Calculated properties

Formula, Symmetry, System, Theory, Remark, Result, experiment
HfZr5N6, C2/m, -, PBEsol, -, mean density of states in a window of roughly ±0.4 eV centred on E_F 0.319 states/eV per atom, -
MgZnO₂, "R3m, No. 160", "fluorine incorporated on the oxygen sublattice (F_{O}) (next to 3 Mg and 1 Zn), under +3% of biaxial strain in the (0001) plane ({111} on the underlying cubic axes), 25% F", PBE, -, length of lattice vector a 3.369 Å; c-axis lattice parameter 17.01 Å; average distance from the dopant site to its 4 nearest neighbors 2.243 Å; change in average atomic volume 9.092 %, -
Au₃AgIn, "P3m1, No. 156", "(112̄0) facet, 4.6 Å film", PBE, -, electron work function 4.7 eV, -
rock-salt HfN, -, "neutral carbon at an interstitial site (Cᵢ), 32-atom cell, N-rich", PET-MAD-S 1.6 (machine-learned potential), -, formation energy E_f 4.2 eV, -
Mg₅ZnO₆, "Cmmm, No. 65", "(010) facet, 19.0 Å film", LDA, -, ionization potential 4.5 eV, -
TaMoS₂Se₂, "P6̄m2, No. 187", "arsenic incorporated on the sulfur sublattice (As_{S}), 1 in 8", vdW-DF-cx, doubtful: it includes the strain energy of another functional's geometry, substitution energy 2.6 eV, -
Ti₂AlSi₃, "Amm2, No. 38", "(010) facet, 5.4 Å film", PET-OMAD-S (machine-learned potential), -, surface energy per unit area 2.2 J m-2, -
rock-salt LaS, "Fm3̄m, No. 225", -, rSCAN, doubtful: it includes the strain energy of another functional's geometry, ΔE_f -2.4 eV/atom, "formation enthalpy = -472 kJ/mol (298 K, solution calorimetry)"
Ba₂ZrSnO₆, "Fm3̄m, No. 225", "neutral oxygen vacancy (V_{O}), 40-atom cell", r²SCAN, -, computed max. energy gap near E_F 2.867 eV; computed HOMO-LUMO gap 2.867 eV, "undoped BaZr0.5Sn0.5O3 (alloy, Pm-3m): band gap = 4.2 eV (UV-vis diffuse reflectance at room temperature)"
CsKCl₂, "P2₁/m, No. 11", "neutral cesium antisite on the potassium site (Cs_{K}), 32-atom cell, from the pure elements", PBEsol, -, formation energy E_f 0.3 eV, -
CsCaH3, R-3m, "neutral Ca vacancy, under -1% of biaxial strain in the (111) plane (on the ordered crystal's own axes), 45-atom cell, from the pure elements", MACE-MPA-0 (machine-learned potential), -, formation energy E_f 5.4 eV, -
Fe3PtPdNi, Amm2, -, MACE-MPA-0 (machine-learned potential), -, ΔE_f -0.1 eV/atom, -
Pd, "Fm3̄m, No. 225", "neutral single vacancy (V_{Pd}), 27-atom cell, from the pure elements", PBE, -, formation energy E_f 1.3 eV, Pd (Fm-3m): vacancy formation energy = 1.85 eV (by positron annihilation)
ZnSnAs2, P3m1, "(11-20) surface, 4.2 Å film", PBE, -, ionization potential 5.3 eV, -
AuAgI₂, "R3m, No. 160", "(112̄0) facet, 6.8 Å film", PBEsol, "doubtful: the cells may differ in a second way, such as a distortion that only some of them made, so their differences needn't come from the stated change", ionization potential 5.6 eV, -
CdZnO₂, "Pmn2₁, No. 31", "(100) facet, 10.2 Å film", PBEsol, -, ionization potential 5.8 eV, -
Cd5SSe2Te2, R3m, -, PBEsol, doubtful: it includes the strain energy of another functional's geometry, ΔE_f -0.5 eV/atom, -
Li₂TaNbO₆, "R3, No. 146", "neutral tantalum vacancy (V_{Ta}), 40-atom cell", PBE, -, computed max. energy gap near E_F 2.203 eV; computed HOMO-LUMO gap 0.000 eV, -
wurtzite HgTe, -, "(101̄0) facet, 16.0 Å film", PBEsol, -, mean NN distance 2.783 Å; distance between the top and bottom atomic planes of the slab 13.76 Å; smallest interatomic separation 2.710 Å, -
Ta₂NbWMo₂, "Cmm2, No. 35", "tin incorporated on the niobium sublattice (Sn_{Nb}), 1 in 4", r²SCAN, -, substitution energy 0.8 eV, -
Hf₂ZrMoPb₂, "Immm, No. 71", "(001) facet, 22.7 Å film", r2SCAN+SOC, -, electron work function 4.1 eV, -
C49 TiSi2, Cmcm, "(001) surface, 8.9 Å film", rSCAN, -, mean density of states in a window of roughly ±0.2 eV centred on E_F 0.314 states/eV per atom, -
HfZrSe2Te2, P2/m, "sheet, 1 layer", LDA, doubtful, electron work function 5.1 eV, -
Al4N3P, P3m1, "neutral N vacancy (site 1 of 3), 32-atom cell", SCAN, -, mean density of states in a window of roughly ±0.4 eV centred on E_F 0.121 states/eV per atom, -
Hf₃S₅Se, "Cm, No. 8", -, PBE+D3(BJ), -, volume 22 A^3/atom, -
Ti2ZrTaGe4Si4, C222, -, optB88-vdW, -, mean density of states in a window of roughly ±0.4 eV centred on E_F 0.321 states/eV per atom; ΔH_mix relative to TiTaGe₂Si₂ (F222) and TiZrGe₂Si₂ (F222) -4.237 meV per atom, -
GeSi3O8, C2, "Ga substituting for Si (site 1 of 2), 1 in 12", PBEsol, -, substitution energy 5.9 eV, -
GeSn2S3Se3, Cm, "sheet, 2 layers", LDA, doubtful, ionization potential 5.9 eV, -
Zr₂GaBi, "Amm2, No. 38", "(010) facet, 7.8 Å film", PBEsol, -, mean density of states in a window of roughly ±0.2 eV centred on E_F 1.057 states/eV per atom, -
AuTl₂, "I4/mcm, No. 140", -, PBEsol, -, volume 24 A^3/atom, volume = 24.60 Å³/atom (diffraction)
Pb2SnSe3, P-3m1, "(11-20) surface, 6.4 Å film", PBEsol, -, electron work function 4.1 eV, -
SrAlGe, "P6̄m2, No. 187", "(112̄0) facet, 10.7 Å film", r2SCAN+SOC, -, mean density of states in a window of roughly ±0.2 eV centred on E_F 0.403 states/eV per atom, -